First-principles data

[PET-OMAD-S (machine-learned potential)] CaNbP2 (R-3m): ΔEf = -0.98 eV atom⁻¹
[r2SCAN] tetragonal Al1 Cu1 In4 Te8 (P-42m): ΔEf = -0.45 eV atom⁻¹
[DD-r²SCANH] orthorhombic ordered In0.25Ga0.75N (Amm2), ε_biax = -1% in the (001) plane: calculated VBM–CBM gap = 2.08 eV [experiment: In0.25Ga0.75N (alloy, wurtzite, P63mc): band gap = 2.71 eV (film, spectroscopic ellipsometry)]
[LDA] hexagonal Au1 In1 N2 Ti4 (P-6m2) (remark: doubtful: it includes the strain energy of another functional's geometry): ΔEf = -1.49 eV atom⁻¹
[r²SCAN-L] CaAs2O6 (P-31m): calculated VBM–CBM gap = 3.77 eV
[r²SCAN+D4] BaSrCaS3 (C2/m) (remark: doubtful): electron band mass = 0.44 m_e
[PBEsol+D3(BJ)] tetragonal Ca1 K1 P1 (P4/nmm): calculated VBM–CBM gap = 1.92 eV
[PET-OMat-S (machine-learned potential)] orthorhombic Cu1 O8 Pt1 Ru2 (Immm), ε_biax = -1.5% in the (100) plane: lowest Γ-point phonon frequency excluding acoustic modes (imaginary reported as negative) = 98.50 1/cm
[HSE06] ZrSn2Ga (I4/mmm) (remark: without LO-TO splitting): top zone-centre optical mode = 161 1/cm
[PBEsol] monoclinic Os1 Ru1 Se4 (P21/c): ΔEf = -0.37 eV atom⁻¹
[optB86b-vdW] rhombohedral ordered Mg0.25Zn0.75S0.5Te0.5 (R3m): calculated VBM–CBM gap = 0.43 eV
[PBEsol] rhombohedral Au1 Cl2 K1 (R-3m): second-order elastic constant C11 = 11.19 GPa, second-order elastic constant C12 = 8.16 GPa, second-order elastic constant C13 = 10.81 GPa, second-order elastic constant C33 = 24.03 GPa, second-order elastic constant C44 = 0.36 GPa
[LDA] monoclinic K1 La1 Rb1 S4 Y1 (P2/m) (remark: doubtful): electron band mass = 0.55 m_e
[SevenNet-l3i5 (machine-learned potential)] monoclinic lithium hafnate (C2/m): ΔEf = -2.80 eV atom⁻¹ [experiment: Li2HfO3 (monoclinic, C2/c): formation enthalpy = -1774 kJ/mol (298 K)]
[r2SCAN] hexagonal Pd2Ge, ε_biax = -3% in the (0001) plane: average DOS within approximately ±0.2 eV of the Fermi level = 0.222 states/eV per atom, strain energy Es = 12.34 meV/atom, half-trace of the in-plane stress tensor (compression negative) = -4.285 GPa
[PBEsol] orthorhombic Ga1 Mg1 Ti1 Zn1 (Pmmm): bulk modulus B0 = 94 GPa
[PBEsol] BaAuIn2Ge (I4mm), on the lattice of BaAuAl2Ge: ρλ along the c-axis = 42.13 10⁻¹⁶ Ω m²
[HSE06+D3(BJ)] Nb2O2I3Br (P1): calculated VBM–CBM gap = 1.69 eV
[HISS] monoclinic Cd1 Mg1 Se2 Te1 Zn1 (Cm): hole effective mass mh* harmonically averaged over directions = 0.438 m_e, formation energy referenced to the P3m1 phases of MgZn2Se2Te and MgCd2Se2Te = 0.980 meV/atom
[r2SCAN] tetragonal Cl4 Cu1 Y1 (I-4): mean atomic volume = 28.3 Å³/atom
[PET-MAD-S 1.6 (machine-learned potential)] rhombohedral ordered Ga0.6Al0.4P0.8As0.2 (R3m): bulk modulus B0 = 76 GPa
[r2SCAN] stannite-type Cu2HgSiTe4: bulk modulus B0 = 54 GPa
[HSE06] tetragonal Al3 Pd1 Sr1 (I4mm), [001], [110] shear strain component = +3.38%: average DOS within approximately ±0.2 eV of the Fermi level = 0.354 states/eV per atom, strain energy Es = 2.149 meV/atom, τ = 1.185 GPa
[r²SCAN-L] tetragonal Cs4 F5 In1 (I4): ΔEf = -2.56 eV atom⁻¹
[PBEsol] MgSnPAs (I212121) (remark: doubtful): ⟨ε∞⟩ = 10.63, directionally averaged long-wavelength refractive index = 3.260
[r²SCAN+SOC] LaPdAuAg (R3m): ΔEf = -0.62 eV atom⁻¹
[HSE06] SrGa2O4 (Pnma), on the lattice of SrAl2O4: average nearest-neighbor distance = 2.011 angstrom, ⟨d⟩ from the Ga site to its 6 NNs = 1.980 angstrom
[PBEsol] cubic ordered HfAuIn0.75Ga0.25 (P-43m): mean atomic volume = 21.3 Å³/atom
[HISS] ZrNb3Ti4Ge4 (Amm2): calculated VBM–CBM gap = 0.00 eV
[MVS] monoclinic Cd2 Cl1 I5 Mn1 (Cm), ε_[100] = +1.5%, uniaxial: net magnetic moment μ = 0.56 μB per atom
[PBEsol] Ba4MgS5 (R-3m): static dielectric constant ε0 = 17.6
[PBEsol] tetragonal Ga2 In1 N3 (I-4m2), ε_[001] = +3%, uniaxial: strain energy Es = 4.962 meV/atom, uniaxial tensile stress (negative in compression) = 4.416 GPa